{"formula": "Ag6TaNbS8", "sg": "P-4m2", "xc": "r2SCAN and r2SCAN+rVV10", "static dielectric constant ε_0": 5}
{"formula": "aluminum thiophosphate (AlPS4)", "sg": "P-42c, no. 112", "xc": "r2SCAN and r2SCAN+rVV10", "static dielectric constant ε_0": 5}
{"formula": "magnesium orthoborate (Mg3(BO3)2)", "sg": "Pnnm, no. 58", "experiment": "static permittivity 7.2 (powder, microwave dielectric measurement)", "xc": "r2SCAN meta-GGA", "static dielectric constant ε_0": 7}
{"formula": "SrPdF5", "sg": "C2/c, no. 15", "xc": "r2SCAN and HSE06", "static dielectric constant ε_0": 6}
{"formula": "antimony pentoxide (Sb2O5)", "sg": "C2/c, no. 15", "experiment": "Sb2O5 (phase not stated): static permittivity 20 (anodic passive film on the metal)", "xc": "r2SCAN meta-GGA", "static dielectric constant ε_0": 13}
{"formula": "Sr3(BO3)P", "sg": "P63/mmc, no. 194", "xc": "r2SCAN meta-GGA", "static dielectric constant ε_0": 12}
{"formula": "AgCrHfS4", "sg": "Imma, no. 74", "xc": "r2SCAN and HSE06", "static dielectric constant ε_0": 20}
{"formula": "AgMg2F5", "sg": "Cmcm, no. 63", "xc": "r2SCAN meta-GGA", "static dielectric constant ε_0": 6}